CaFe2O4-type CaCo2O4 by r2SCAN+rVV10 => formation enthalpy -2.0 eV atom⁻¹
CsCl-type RhY by r²SCAN => formation enthalpy -0.9 eV atom⁻¹ [lab value: formation enthalpy = -152.2 kJ/mol, or -0.7887 eV/atom (powder, direct synthesis calorimetry at 1473 K)]